| compound | space group | system | functional | result | measured |
|---|---|---|---|---|---|
| Nb8Sb | R-3 | - | DFT-PBE | formation energy from the elements -0.07 eV/atom | - |
| Sr2NiH5 | I4mm | - | DFT-r2SCAN | formation energy from the elements -0.53 eV/atom | - |
| Bi2PbRh3Ba | R-3m | - | DFT-r2SCAN | density 10.23 g/cm3; E_compound − E_competing phases 185 meV/atom; cohesive energy (E_coh) 3.90 eV/atom; density of states at the Fermi level 0.82 per eV per atom | - |
| double perovskite Ba2MnWO6 | Fm-3m | - | PBE+U | average volume per atom 14.3 A^3/atom | - |
| SnPbF4 | P21 | - | DFT-r2SCAN | formation energy from the elements -2.46 eV/atom | - |
| La2AlVO6 | P21/c | - | r²SCAN+U | E_compound − E_competing phases 10 meV/atom | - |
| Co6Fe11Th2 | R-3m | - | DFT-r2SCAN | calculated energy band gap 0.00 eV | - |
| Mn3NaRb2F12 | P-1 | - | r²SCAN+U | formation energy from the elements -2.96 eV/atom | - |
| NH4PBr3Cl | P-1 | - | r²SCAN+D4 | formation energy from the elements -0.55 eV/atom | - |
| MgCu2O4 | P-1 | - | DFT (LDA) | formation energy from the elements -1.31 eV/atom | - |
| AcBa2Li2N3 | P3m1 | - | rev-vdW-DF2 | density 5.49 g/cm3; E_compound − E_competing phases 38 meV/atom; density of states at the Fermi level 0.48 per eV per atom | - |
| PtBS | P21/c | - | DFT-HSE06 | calculated energy band gap 0.99 eV | - |
| SrLiSb | P-6m2 | non-spin-polarized | r²SCAN+rVV10 | formation energy from the elements -1.03 eV/atom | - |
| AgNa2Cl3 | R-3m | - | the learned potential PET-MAD, at its own relaxed structure and not DFT's | MLFF-relaxed volume 21.92 A^3/atom; MLFF formation energy at the MLFF-optimized geometry -1.595 eV/atom; energy above hull after MLIP-only relaxation 25 meV/atom | - |
| Th3Ni3Bi4 | I-43d | - | r²SCAN+rVV10 | average volume per atom 23.2 A^3/atom | - |
| Ga2Te5 | I4/m | - | DFT-PBE | calculated Eg^dir 1.04 eV | Ga2Te5 (I4/m): smallest direct gap 1.36 eV (film, optical absorption corrected for scattering) |
| SnCoY | Pnma | - | DFT-PBE | maximum local magnetic moment 0.74 μB; μ0M 0.00 T; magnitude of the spin polarization at the Fermi level 0.0 %; ferromagnetic stabilization energy relative to the lowest competing magnetic order -14 meV per magnetic atom | - |
| RhLa2Si3 | P6/mmm | - | DFT-r2SCAN | density 5.93 g/cm3; E_compound − E_competing phases -60 meV/atom; cohesive energy (E_coh) 5.54 eV/atom; density of states at the Fermi level 0.35 per eV per atom | - |
| BeHF | P-4 | - | r²SCAN+rVV10 | net magnetization 0.00 μB per atom | - |
| Ir3YLaSi | R-3m | - | DFT-r2SCAN | net magnetization 0.00 μB per atom | - |
| GaGe2Sb | Pmn21 | - | DFT-r2SCAN | net magnetization 0.00 μB per atom | - |
| MgP2 | P21/c | - | DD-r²SCANH | calculated energy band gap 1.87 eV | - |
| BiLuCsF7 | Imma | - | DFT-r2SCAN | formation energy from the elements -3.39 eV/atom | - |
| CH3B3O3 | C2 | - | DFT-PBE | net magnetization 0.00 μB per atom | - |
| RbSbCl2F2 | P2/c | - | r²SCAN+rVV10 | density 3.63 g/cm3; E_compound − E_competing phases 25 meV/atom; cohesive energy (E_coh) 3.48 eV/atom | - |
| FeVO3 | R3c | transition: Néel | r²SCAN linear response | θCW (linear response) -832 K | - |
| Ca2Ge | Pnma | - | r²SCAN+rVV10 | average volume per atom 27.4 A^3/atom | Ca2Ge (P63mc): volume 31.39 Å³/atom (diffraction) |
| CaBe2N2 | P-3m1 | - | DFT-r2SCAN | G 147 GPa; elastic modulus 339 GPa | - |
| GdYF6 | P21/m | ion: F, by: vacancy | the learned potential PET-OMat (on structures that it relaxed and DFT didn't) | Em for F vacancy migration (ML potential) 0.12 eV; MLIP migration energy for three-dimensional vacancy-mediated F diffusion 0.25 eV | - |
| Fe2SrO5 | Pbam | - | DFT-r2SCAN | average volume per atom 11.9 A^3/atom | - |
| CoLaH3 | Cmcm | - | DFT-PBEsol | maximum local magnetic moment 0.65 μB; μ0M 0.00 T; magnitude of the spin polarization at the Fermi level 0.0 %; ferromagnetic stabilization energy relative to the lowest competing magnetic order -34 meV per magnetic atom | - |
| V2O5 | C2/m | - | r²SCAN+U | density 3.30 g/cm3 | V2O5 (rhombic, Pmmn): density 3.357 g/cm³ (291 K) |